GaIn3As4 (Amm2) by evGW0@r²SCAN -> calculated bandgap energy 0.51 eV; vs measured: In0.75Ga0.25As (alloy, F-43m): band gap 0.57 eV (12 K, band-to-band photoluminescence peak)
Nb3Ti2N5 (I4/mmm) by GGA-PBEsol -> ΔHf -1.48 eV per atom
GeSi7 (Pmn21), neutral silicon-on-germanium antisite defect, 32-atom supercell, Si-rich conditions by GGA-PBEsol -> energy of formation 0.03 eV
TaMg2N3 (C2/m) by GGA-PBEsol (remark: without LO-TO splitting) -> maximum zone-center phonon frequency (no LO-TO splitting) 713 cm⁻¹